Crystal & Space group & Case & Theory & Volume [Å³ per atom] & observed \\
\hline
cubic SnTe & - & [110] axis strained uniaxially by +2% & BEEF-vdW & 34.4 & unstrained SnTe (Fm-3m): volume = 31.45 Å³/atom (diffraction) \\
tetragonal PtRhCuAl$_3$ & I4/mmm & - & HSEsol & 13.3 & - \\
tetragonal Sc$_2$TiZn & P4/mmm & - & r2SCAN+rVV10 & 19.5 & - \\
SrPb2Se3 & P-3m1 & - & AM05 & 29.7 & - \\
monoclinic Ca$_4$PCl$_5$ & C2/m & - & GGA-PBEsol & 26.7 & - \\
NbTiMo4 & P3m1 & - & HISS & 15.7 & - \\
hexagonal LiO & P$\bar{6}$2m & at p = 9 GPa & r²SCAN & 7.3 & LiO (P63/mmc) at ambient pressure: volume = 8.37 Å³/atom (diffraction) \\
AgSbS & C2/m & at 4.5 GPa & PET-MAD-S 1.6+D3(BJ) (machine-learned potential) & 21.4 & - \\